Computed values

When In4NP2As (R3m, No. 160) (at 8 GPa) is calculated with GFN1-xTB (tight binding), the V/N is 22 Å³/atom.
When CoBiS (Pmn21, No. 31) is calculated with PET-OMat-S (machine-learned potential) (remark: without LO-TO splitting), the maximum zone-center phonon frequency (no LO-TO splitting) is 317 1/cm.
When Mg2BN2Br (C2/c) (at 8 GPa) is calculated with HSE06+BSE, the 589 nm refractive index with excitonic contributions included is 2.127.
We ran LAK on LuSc3C2Cl4 (Pm, No. 6) (remark: doubtful: it includes the strain energy of another functional's geometry) and found that its mixing energy relative to Lu2CCl2 and Sc2CCl2 in the R-3m structure is 6.064 meV atom⁻¹.
We ran AM05 on Ga5PAs3Sb (R3m) (+2.25% uniaxial strain along [11-20]) and found that its V/N is 24 Å³/atom.
We ran TM on TiNiCuSi2 (I-4m2, No. 119) and found that its mean density of states in a window of roughly ±0.2 eV centred on EF is 0.375 states/eV per atom.
We ran HSE06 on Ba3InO4F (I4/mcm) and found that its ρ_calc is 6.207 g cm⁻³, its ⟨dNN⟩ is 2.348 Å, its a-axis length is 7.258 Å, its lattice parameter c is 12.39 Å and its average nearest-neighbor distance at the 4-coordinate In site is 2.055 Å.
When chalcopyrite AgAlSe2 (I-42d) is calculated with r²SCAN, the bulk elastic modulus is 60 GPa.
When NaGeAs (R3m) is calculated with GGA-PBEsol, the calculated Eg (direct) is 0.651 eV.
When Mg3TaIr4 (P4/mmm, No. 123) is calculated with BEEF-vdW, the V/N is 15 Å³/atom.
When TiW6Ga (Amm2, No. 38) is calculated with LDA, the calculated energy gap is 0.0 eV.
When La2AlTe (Cmcm) is calculated with r²SCAN, the mean density of states in a window of roughly ±0.2 eV centred on EF is 0.690 states/eV per atom.
We ran HSE06 on Cd4SSe3 (R3m, No. 160) (+2% biaxial strain in the (0001) plane, other dimensions held) and found that its ⟨dNN⟩ is 2.650 Å, its min. Se–1NN distance is 2.683 Å and its d_max from Se to its first coordination shell is 2.686 Å.
When Cu2ZnTiS2Se2 (Fmm2, No. 42) is calculated with HSE06, the V/N is 21 Å³/atom.
When Hf4AgN2S (P-6m2) is calculated with BEEF-vdW, the E_form is -1.1 eV/atom.
When Ta5Si (R-3m, No. 166) is calculated with HSE06 (remark: doubtful: the cells may differ in a second way, such as a distortion that only some of them made, so their differences needn't come from the stated change; without LO-TO splitting), the maximum zone-center phonon frequency (no LO-TO splitting) is 505 1/cm.
We ran r²SCAN on molybdenum diarsenide (MoAs2) (C2/m, No. 12) (remark: without LO-TO splitting) and found that its maximum zone-center phonon frequency (no LO-TO splitting) is 302 1/cm.
When CaMnF6 (R-3, No. 148) (+1.5% biaxial strain in the (0001) plane, other dimensions held) is calculated with WC, the maximum local spin moment is 2.649 μ_B.
We ran r²SCAN on MgSc2SiO6 (R3) (remark: without LO-TO splitting) and found that its maximum zone-center phonon frequency (no LO-TO splitting) is 726 1/cm.
We ran GGA-PBEsol on BaPd2Si (R-3m) and found that its resistivity–mean free path product in the basal plane is 8.180 10⁻¹⁶ Ω m², its ρλ along the c-axis is 67.11 10⁻¹⁶ Ω m², its isotropic Poisson ratio (VRH) is 0.360, its longitudinal wave velocity of the polycrystalline aggregate is 3.765 km s⁻¹, its transverse wave speed cT in a polycrystalline solid is 1.760 km s⁻¹ and its Debye temperature from elastic wave velocities is 210.8 K.
We ran PET-MAD-S 1.6+D3(BJ) (machine-learned potential) on TeAsCl (P63mc, No. 186) (-2.4% uniaxial strain along [1-100]) (remark: without LO-TO splitting) and found that its maximum zone-center phonon frequency (no LO-TO splitting) is 273 1/cm.
When Ba3SrAg4Te6 (Cm, No. 8) is calculated with HSE06 (remark: without LO-TO splitting), the maximum zone-center phonon frequency (no LO-TO splitting) is 139 1/cm.
We ran r²SCAN on SrIrCuZn (R3m) (-1% uniaxial strain along [1-100]) and found that its calculated energy gap is 0.0 eV.
Experiment gives unstrained InN (P63mc) a volume of 15.39 Å³/atom (diffraction). We ran GFN1-xTB (tight binding) on rock-salt indium nitride (-3% uniaxial strain along [110]) and found that its V/N is 14 Å³/atom.